First-principles data

monoclinic Sn2PtS4Se2 (C2/m), +1% biaxial strain in the (100) plane, other dimensions held by rVV10 (remark: without LO-TO splitting) → highest zone-center phonon frequency 295 cm⁻¹
monoclinic Ba2LaHfO6 (C2/m) by PBEsol → volume 16.3 Å³ per atom
tetragonal YAlN2 (I-42d) by LDA → theoretical band gap 2.72 eV
trigonal Na6OTe2 (P-3m1) by vdW-DF3-opt2 → theoretical smallest direct gap 1.410 eV
tetragonal Sc3TiIr4 (P4/mmm) by PBEsol → elastic constant C33 239.3 GPa, elastic constant C44 86.84 GPa, Poisson's ratio (Hill average) 0.325, longitudinal speed of sound in a polycrystal 4.810 km/s, transverse speed of sound in a polycrystal 2.448 km/s, elastic Debye temperature 325.1 K
hexagonal CaMg6La (P-6m2) by PBEsol → elastic constant C33 72.47 GPa, elastic constant C44 12.43 GPa, Poisson's ratio (Hill average) 0.406
trigonal Ga5AlAs2Sb4 (P3m1) by PET-OMAD-S (machine-learned potential) → formation energy -0.16 eV per atom
Pb2MgSnTe4 (R3m) by PBEsol → lowest optical phonon at the zone centre (negative if imaginary) 43.20 cm⁻¹
YScV2O8 (I-4) by r²SCAN → formation energy -3.22 eV per atom
orthorhombic YWO4 (Cmmm) by r²SCAN (remark: without LO-TO splitting) → highest zone-center phonon frequency 817 cm⁻¹
tetragonal TiSiO4 (I-4) by PBEsol → lowest optical phonon at the zone centre (negative if imaginary) 25.58 cm⁻¹
PdB (P-3m1) by r²SCAN → density 8.788 g/cm³, mean distance to the nearest neighbour 2.034 Å, lattice constant a 2.971 Å, lattice constant c 5.797 Å, mean distance from the Pd site to its 4 nearest neighbours 2.152 Å
zinc-blende GaSb (F-43m) by vdW-DF-C09 → volume 29.3 Å³ per atom
orthorhombic MgZrTiO5 (Cmc2_1) by PBEsol → transverse speed of sound in a polycrystal 3.977 km/s, elastic Debye temperature 573.9 K
D019 Ni3Sn, +1.6% biaxial strain in the (0001) plane by optB88-vdW → volume 13.2 Å³ per atom [experiment: unstrained Ni3Sn (P63/mmc): volume = 12.89 Å³/atom (diffraction)]
tetragonal CaScP (P4/nmm) by OFR2 → formation energy -0.99 eV per atom
trigonal RbPtO6I (P312), +1.6% biaxial strain in the (11-20) plane, other dimensions held by MGGAC → theoretical smallest direct gap 2.891 eV
Mo2PtRh (P4/mmm) by HSE06 → theoretical band gap 0.00 eV
tetragonal Sc3PdN (I4/mcm) by PBEsol (remark: without LO-TO splitting) → highest zone-center phonon frequency 480 cm⁻¹
SrCa3S4 (P4/mmm) by LDA → volume 22.8 Å³ per atom
Sc8CuRuRh2 (I4/mmm) by PBEsol (remark: without LO-TO splitting) → highest zone-center phonon frequency 249 cm⁻¹
rhombohedral NiSiO3 (R-3), -1.5% uniaxial strain along [0001] by HSE06 → theoretical band gap 5.12 eV
monoclinic CdZn3W4O16 (P2), -1% biaxial strain in the (100) plane by r²SCAN → lowest optical phonon at the zone centre (negative if imaginary) 70.10 cm⁻¹, mean electronic relative permittivity 4.833, long-wavelength refractive index (mean over directions) 2.198
orthorhombic LuTaO4 (Cmc2_1) by MACE-MPA-0+D3(BJ) (machine-learned potential) → formation energy -3.42 eV per atom
Mg2CdZnO4 (P-4m2), +1% biaxial strain in the (001) plane by r²SCAN → volume 12.9 Å³ per atom
tetragonal Ag2HgGeS4 (I-42m), -2% biaxial strain in the (001) plane by HSE06 (remark: without LO-TO splitting) → highest zone-center phonon frequency 393 cm⁻¹
orthorhombic FrK3Cl4 (Cmmm) by HISS+SOC → bulk modulus 16 GPa
monoclinic Cd5ZnTe3SSe2 (Cm) by Stillinger-Weber (force field) → shear modulus (Hill average) 25.89 GPa, Young's modulus (Hill average) 66.45 GPa, highest zone-centre vibration of the computed cell 395.3 cm⁻¹, energy of mixing from Cd5ZnS4Se2 and Cd5ZnTe4Se2 in the Cm structure 12.14 meV/atom, Poisson's ratio (Hill average) 0.283, longitudinal speed of sound in a polycrystal 3.883 km/s
monoclinic CuSeO3 (P2_1/m) by MACE-MPA-0 (machine-learned potential) → shear modulus (Hill average) 30.92 GPa, Young's modulus (Hill average) 81.88 GPa, Poisson's ratio (Hill average) 0.324, longitudinal speed of sound in a polycrystal 4.786 km/s, transverse speed of sound in a polycrystal 2.442 km/s, elastic Debye temperature 353.9 K
monoclinic InSbS3 (C2/m) by HSE06+D3(BJ) → volume 23.1 Å³ per atom
rhombohedral In3ScO6 (R-3), on the lattice of Y3ScO6 by r²SCAN → mean distance to the nearest neighbour 2.166 Å, mean distance from the In site to its 6 nearest neighbours 2.271 Å
cubic HfRh3B (Pm-3m) by r²SCAN → formation energy -0.82 eV per atom